Simulation summary

compound, space group, system, theory, remark, result, experiment
orthorhombic Mo1 S1 Se3 W1, Pmn21, -, LDA, -, hole effective mass (harmonic mean over directions) 0.861 m_e, -
trigonal ordered Mg0.5Zn0.5Se, P3m1, -, LDA, -, hole effective mass (harmonic mean over directions) 0.312 m_e, -
β-H2NiO2, -, -, r²SCAN, -, hole effective mass (harmonic mean over directions) 1.272 m_e; largest local spin magnetic moment μ_spin 1.686 μ_B, "ordered moment 2 μB (beta, brucite type, powder, for Ni, neutron diffraction)"
monoclinic Si11 Sn1, C2, -, r²SCAN, -, hole effective mass (harmonic mean over directions) 0.210 m_e, -
hexagonal Ba2 Cl2 P1 Rb1, P-6m2, -, GGA-PBEsol, doubtful, hole effective mass (harmonic mean over directions) 5.491 m_e, -
rhombohedral Al2 Bi1 O6 Sc1, R3, -, GGA-PBEsol, -, hole effective mass (harmonic mean over directions) 1.533 m_e; arithmetic mean of the Voigt and Reuss shear moduli 96.20 GPa; E_Hill 242.5 GPa; c11 349.5 GPa; c12 147.8 GPa; c13 81.39 GPa, -
rhombohedral Mo1 Se1 Te1, R3m, "freestanding sheet, 2-layer slab", LDA, doubtful, hole effective mass (harmonic mean over directions) 1.302 m_e, -
monoclinic As3 Ge2 P1 Zn2, C2, -, r²SCAN, -, hole effective mass (harmonic mean over directions) 0.136 m_e; mixing energy relative to ZnGeAs2 and ZnGeP2 in the I-42d structure 3.402 meV atom⁻¹, -
triclinic ordered Hf0.75Zr0.25S2, P1, -, GGA-PBE, -, hole effective mass (harmonic mean over directions) 0.365 m_e, -
InGaSSe, R3m, -, r2SCAN+D3(BJ), -, hole effective mass (harmonic mean over directions) 0.292 m_e, -
monoclinic Ga4 S1 Se2 Te1, Cm, -, LDA, -, hole effective mass (harmonic mean over directions) 0.211 m_e; mixing energy relative to Ga4Se3S and Ga4Te3S in the Cm structure 12.13 meV atom⁻¹, -
monoclinic S1 Se1 Sn1, C2/m, "freestanding sheet, layer number N = 1", PBEsol+D3(BJ), doubtful, hole effective mass (harmonic mean over directions) 0.449 m_e, -
tetragonal Ag1 Bi1 Cr1 Mo1 O8, I-4, -, rVV10+U, -, hole effective mass (harmonic mean over directions) 5.091 m_e; mixing energy relative to AgBiCr2O8 and AgBiMo2O8 in the I-4 structure -3.291 meV atom⁻¹, -
monoclinic ordered Cs0.5Rb1.5Se3, Cm, -, GGA-PBE, -, hole effective mass (harmonic mean over directions) 2.123 m_e; mixing energy relative to Rb2Se3 and Cs2Se3 in the Cmc21 structure -0.362 meV atom⁻¹, -
monoclinic Al2 As4 Ga3 P1, Cm, -, LDA, -, hole effective mass (harmonic mean over directions) 0.172 m_e; mixing energy relative to Ga3Al2P5 and Ga3Al2As5 in the Cm structure 4.867 meV atom⁻¹, -
Ge2HfSi3N8, Pm, -, GGA-PBE, doubtful, hole effective mass (harmonic mean over directions) 1.349 m_e, -